How well do first-principles methods describe CsRe3Se4Br2 (P21/c)?

Volume. Calculations give 27.51 Å³/atom with r2SCAN+rVV10. Experiment gives 27.45 Å³/atom (diffraction).